First-principles data

When zirconium(IV) oxide (P4₂/nmc) is calculated with MACE-MPA-0 (machine-learned potential), the lowest optical-branch frequency at the BZ center (negative for an imaginary mode) is -35.71 cm-1.
In experiments on AgNbO3 (Pbcm), the volume is 12.15 Å³/atom (292 K, diffraction). We ran PET-OMat-S (machine-learned potential) on cubic perovskite silver metaniobate and found that its V/N is 13.0 Å3/atom.
When Y2Sc4InN7 (R3m) is calculated with LDA (remark: doubtful: it includes the strain energy of another functional's geometry), the E_form is -1.88 eV atom⁻¹.
When Al₃CuPt (P3m1) is calculated with PBE, the elastic constant C33 is 292.0 GPa, the elastic constant C44 is 67.50 GPa, the ν_VRH is 0.264, the longitudinal acoustic velocity (polycrystalline average) is 5.515 km/s, the polycrystalline shear wave velocity is 3.125 km/s and the Debye temperature from elastic constants is 412.4 K.
We ran PBE+D3(BJ) on Zn₃Mg₂O₅ (Imm2) (+2% uniaxial deformation along [100], cell otherwise fixed) (remark: doubtful) and found that its harmonic mean of the directional hole effective masses is 1.275 m0.
In experiments on Pt3Zn (Pm-3m), a = 3.893 Å (L1_2, below about 800 C). When Cu3Au-type Pt₃Zn is calculated with PBEsol, the density is 18.56 g/cc, the nearest-neighbor distance averaged over all atoms is 2.740 angstrom, the a-axis length is 3.875 angstrom and the Zn-site bond length averaged over the 12 nearest neighbours is 2.740 angstrom.
Experimentally, unstrained MnN (theta-MnN, tetragonally distorted NaCl type, I4/mmm) has an ordered moment of 3.3 μB (for Mn, 300 K, neutron powder diffraction). We ran PBE on MnN (I-4m2) (+1.5% biaxial strain in the (001) plane, other dimensions held) and found that its D(E) averaged from about 0.4 eV below to about 0.4 eV above E_F is 0.860 states/eV per atom, its maximum local spin moment is 1.805 Bohr magnetons and its mean in-plane stress σ_∥ (positive = tensile) is 4.945 GPa.
We ran SevenNet-0 (machine-learned potential) on Sr3TiRu2O9 (Cmmm) (+2.25% uniaxial strain along [100]) and found that its V/N is 12.6 Å3/atom.